DFT results

BaSrZr2O6 (space group Amm2), +3.38% shear strain between [100] and [010]
functional: DFT-PBEsol
computed smallest direct gap: 3.336 eV

hexagonal Y2InGaO6 (yttrium indium gallium oxide) (space group P-6m2)
functional: DFT (LDA)
computed smallest direct gap: 2.685 eV

orthorhombic silicon dioxide (space group Cmcm)
functional: HSE06@PBE
computed smallest direct gap: 7.251 eV
lab value: SiO2 (P42/mnm): optical gap = 8.75 eV (single crystal, 290 K, optical absorption threshold)

alpha-zirconium nitride bromide, lattice parameters set to ZrNI values
functional: HSE06@PBE
computed smallest direct gap: 3.066 eV

tetragonal Mg4SeTe3 (space group P-4m2), (100) biaxial strain, ε = +0.75%
functional: HSE06@PBE
computed smallest direct gap: 2.909 eV

LiCuS (space group P63/mmc), +3% biaxial strain in the (0001) plane, other dimensions held
functional: DFT-HSE06
computed smallest direct gap: 1.489 eV

orthorhombic GaAl3PSbAs2 (space group Amm2)
functional: DFT-PBE
computed smallest direct gap: 0.650 eV

HfZrO4 (space group P-4m2), on the lattice of HfGeO4
functional: DFT (LDA)
computed smallest direct gap: 4.378 eV